Computed values

[DFT-HSE06] tetragonal Gd-Sc compound GdSc₄ [I4/mmm, No. 139]: magnetization M = 0.58 Bohr magnetons per atom
[DFT-r2SCAN] trigonal BaMgCu₂P₂ (barium magnesium copper phosphide) [P-3m1, No. 164]: lowest optical-branch frequency at the BZ center (negative for an imaginary mode) = 82.39 1/cm
[PBEsol+U] tetragonal MgZnO₂ (magnesium zinc oxide) [P4/nmm, No. 129], under 4.5 GPa pressure: calculated electronic band gap = 2.50 eV [experimental value: Mg0.5Zn0.5O (alloy): band gap = 4.5 eV (film)]
[HSE06+D3] trigonal bismuth sulfoiodide (BiSI) [P3m1, No. 156]: calculated direct gap Eg,dir = 2.708 eV [experimental value: BiSI (Pnma): smallest direct gap = 1.63 eV (room-temperature photoluminescence peak)]
[DFT-r2SCAN] monoclinic KLa₂RuO₆ (potassium lanthanum ruthenium oxide) [C2/m, No. 12] (remark: not the ground state): lowest optical-branch frequency at the BZ center (negative for an imaginary mode) = 60.68 1/cm
[DFT-r2SCAN] rhombohedral LaHfP₂ (lanthanum hafnium phosphide) [R-3m, No. 166]: volume = 22.1 Å^3/atom
[vdW-DF3-opt1] Cd2Be2STe3 [P3m1]: hole eff. mass (directional harmonic avg.) = 0.264 m_0
[DFT-r2SCAN] tetragonal In₂GaAl₂P₅ (indium gallium aluminum phosphide) [I-4m2, No. 119], under +0.75% shear between [110] and [001]: E_strained − E_unstrained = 0.224 meV per atom, shear stress = 0.427 GPa